{"formula": "stishovite (SiO2)", "case": "temperature: 300", "xc": "Boltzmann equation in r2SCAN", "direction-averaged lattice contribution to the thermal conductivity at room temperature from Boltzmann transport theory at the r2SCAN level [W/m-K]": 83.83, "lattice thermal conductivity along the least conductive direction at room temperature (r2SCAN) [W/m-K]": 66.1, "ratio of maximum to minimum directional lattice thermal conductivity at room temperature from the Boltzmann transport equation with the r2SCAN functional": 1.81, "mean phonon Γ/ω at room temperature (r2SCAN BTE) [%]": 0.46, "Wigner coherence term as a fraction of the total lattice thermal conductivity at room temperature (r2SCAN, Boltzmann transport) [%]": 0.42, "lab value": "thermal conductivity 80 W/(m K) (single crystal, 295 K, time-domain thermoreflectance)"}
{"formula": "orthorhombic TlLaSiO4", "sg": "P212121, #19", "case": "temperature: 300", "xc": "Boltzmann equation in r2SCAN", "direction-averaged lattice contribution to the thermal conductivity at room temperature from Boltzmann transport theory at the r2SCAN level [W/m-K]": 1.57, "lattice thermal conductivity along the least conductive direction at room temperature (BTE, r2SCAN) [W/m-K]": 1.52, "ratio of maximum to minimum directional lattice thermal conductivity at room temperature from the Boltzmann transport equation with the r2SCAN functional": 1.05, "mean relative phonon linewidth at room temperature (r2SCAN) [%]": 2.6, "Wigner coherence term as a fraction of the total lattice thermal conductivity at room temperature (r2SCAN, Boltzmann transport) [%]": 18.23}
{"formula": "monoclinic ordered Sn0.5Ge0.5Te", "sg": "Cm, #8", "case": "temperature: 300", "xc": "Boltzmann equation in r2SCAN", "direction-averaged lattice contribution to the thermal conductivity at room temperature from Boltzmann transport theory at the r2SCAN level [W/m-K]": 1.60, "lattice thermal conductivity along the least conductive direction at room temperature (BTE, r2SCAN) [W/m-K]": 1.00, "ratio of maximum to minimum directional lattice thermal conductivity at room temperature from the Boltzmann transport equation with the r2SCAN functional": 1.92, "mean phonon Γ/ω at room temperature (r2SCAN BTE) [%]": 2.63, "Wigner coherence term as a fraction of the total lattice thermal conductivity at room temperature (r2SCAN, Boltzmann transport) [%]": 6.24}
{"formula": "rhombohedral ordered Ba1.5Sr1.5Au2Al2O5", "sg": "R3, #146", "case": "temperature: 300", "xc": "Boltzmann equation in r2SCAN", "direction-averaged lattice contribution to the thermal conductivity at room temperature from Boltzmann transport theory at the r2SCAN level [W/m-K]": 0.83, "lattice thermal conductivity along the least conductive direction at room temperature (BTE, r2SCAN) [W/m-K]": 0.78, "ratio of maximum to minimum directional lattice thermal conductivity at room temperature from the Boltzmann transport equation with the r2SCAN functional": 1.17, "mean relative phonon linewidth at room temperature (r2SCAN) [%]": 2.8, "Wigner coherence term as a fraction of the total lattice thermal conductivity at room temperature (r2SCAN, Boltzmann transport) [%]": 35.00}
{"formula": "rhombohedral zinc beryllium sulfide ZnBeS2", "sg": "R3m, #160", "case": "temperature: 300", "xc": "Boltzmann equation in r2SCAN", "direction-averaged lattice contribution to the thermal conductivity at room temperature from Boltzmann transport theory at the r2SCAN level [W/m-K]": 26.32, "lattice thermal conductivity along the least conductive direction at room temperature (r2SCAN) [W/m-K]": 22.7, "ratio of maximum to minimum directional lattice thermal conductivity at room temperature from the Boltzmann transport equation with the r2SCAN functional": 1.24, "mean phonon Γ/ω at room temperature (r2SCAN BTE) [%]": 0.80, "Wigner coherence term as a fraction of the total lattice thermal conductivity at room temperature (r2SCAN, Boltzmann transport) [%]": 0.00}
{"formula": "rock-salt AlN", "case": "temperature: 300, grain: 20", "xc": "Boltzmann equation in r2SCAN", "direction-averaged lattice contribution to the thermal conductivity at room temperature from Boltzmann transport theory at the r2SCAN level [W/m-K]": 75.33, "lattice thermal conductivity along the least conductive direction at room temperature (BTE, r2SCAN) [W/m-K]": 75.33, "ratio of maximum to minimum directional lattice thermal conductivity at room temperature from the Boltzmann transport equation with the r2SCAN functional": 1.00, "mean phonon Γ/ω at room temperature (r2SCAN BTE) [%]": 0.80, "Wigner coherence term as a fraction of the total lattice thermal conductivity at room temperature (r2SCAN, Boltzmann transport) [%]": 1.00, "r²SCAN κ_l,avg at room temperature and grain size d = 20 nm [W/m-K]": 22.8, "lab value": "AlN (wurtzite, P63mc): thermal conductivity 2.5 W/(cm K) (single crystal, 300 K)"}
{"formula": "Ba2SrAu2Al2O5", "sg": "I212121", "case": "temperature: 300", "xc": "Boltzmann equation in r2SCAN", "direction-averaged lattice contribution to the thermal conductivity at room temperature from Boltzmann transport theory at the r2SCAN level [W/m-K]": 0.82, "lattice thermal conductivity along the least conductive direction at room temperature (BTE, r2SCAN) [W/m-K]": 0.78, "ratio of maximum to minimum directional lattice thermal conductivity at room temperature from the Boltzmann transport equation with the r2SCAN functional": 1.10, "mean relative phonon linewidth at room temperature (r2SCAN) [%]": 3.4, "Wigner coherence term as a fraction of the total lattice thermal conductivity at room temperature (r2SCAN, Boltzmann transport) [%]": 35.00}
{"formula": "tetragonal Ag2CdGeS4", "sg": "I-42m, #121", "case": "temperature: 300", "xc": "Boltzmann equation in r2SCAN", "direction-averaged lattice contribution to the thermal conductivity at room temperature from Boltzmann transport theory at the r2SCAN level [W/m-K]": 0.60, "lattice thermal conductivity along the least conductive direction at room temperature (BTE, r2SCAN) [W/m-K]": 0.47, "ratio of maximum to minimum directional lattice thermal conductivity at room temperature from the Boltzmann transport equation with the r2SCAN functional": 1.42, "mean phonon Γ/ω at room temperature (r2SCAN BTE) [%]": 5.71, "Wigner coherence term as a fraction of the total lattice thermal conductivity at room temperature (r2SCAN, Boltzmann transport) [%]": 24.11}
{"formula": "Tm2O3", "sg": "R-3c", "case": "temperature: 300", "xc": "Boltzmann equation in r2SCAN", "direction-averaged lattice contribution to the thermal conductivity at room temperature from Boltzmann transport theory at the r2SCAN level [W/m-K]": 15.01, "lattice thermal conductivity along the least conductive direction at room temperature (r2SCAN) [W/m-K]": 14.4, "ratio of maximum to minimum directional lattice thermal conductivity at room temperature from the Boltzmann transport equation with the r2SCAN functional": 1.06, "mean phonon Γ/ω at room temperature (r2SCAN BTE) [%]": 1.70, "Wigner coherence term as a fraction of the total lattice thermal conductivity at room temperature (r2SCAN, Boltzmann transport) [%]": 2.00, "lab value": "Tm2O3 (Ia-3): thermal conductivity 9.64 W/(m K) (300 K)"}
{"formula": "orthorhombic indium sulfide In4S3", "sg": "Pnnm, #58", "case": "temperature: 300", "xc": "Boltzmann equation in r2SCAN+rVV10", "direction-averaged lattice contribution to the thermal conductivity at room temperature from Boltzmann transport theory at the r2SCAN level [W/m-K]": 0.84, "mean phonon Γ/ω at room temperature (r2SCAN BTE) [%]": 4.29, "Wigner coherence term as a fraction of the total lattice thermal conductivity at room temperature (r2SCAN, Boltzmann transport) [%]": 18.32}
{"formula": "tetragonal Be2Si2C3", "sg": "I-4m2, #119", "case": "temperature: 300, grain: 20", "xc": "Boltzmann equation in r2SCAN+rVV10", "direction-averaged lattice contribution to the thermal conductivity at room temperature from Boltzmann transport theory at the r2SCAN level [W/m-K]": 70.85, "lattice thermal conductivity along the least conductive direction at room temperature (BTE, r2SCAN) [W/m-K]": 54.93, "ratio of maximum to minimum directional lattice thermal conductivity at room temperature from the Boltzmann transport equation with the r2SCAN functional": 1.43, "mean phonon Γ/ω at room temperature (r2SCAN BTE) [%]": 0.54, "Wigner coherence term as a fraction of the total lattice thermal conductivity at room temperature (r2SCAN, Boltzmann transport) [%]": 0.33, "average lattice thermal conductivity at room temperature for a grain size of 20 nm (r2SCAN+rVV10) [W/m-K]": 16.72}
{"formula": "hexagonal LaAlTeO6", "sg": "P-6c2, #188", "case": "temperature: 300", "xc": "Boltzmann equation in r2SCAN", "direction-averaged lattice contribution to the thermal conductivity at room temperature from Boltzmann transport theory at the r2SCAN level [W/m-K]": 11.59, "lattice thermal conductivity along the least conductive direction at room temperature (BTE, r2SCAN) [W/m-K]": 11.33, "ratio of maximum to minimum directional lattice thermal conductivity at room temperature from the Boltzmann transport equation with the r2SCAN functional": 1.03, "mean phonon Γ/ω at room temperature (r2SCAN BTE) [%]": 0.91, "Wigner coherence term as a fraction of the total lattice thermal conductivity at room temperature (r2SCAN, Boltzmann transport) [%]": 1.89}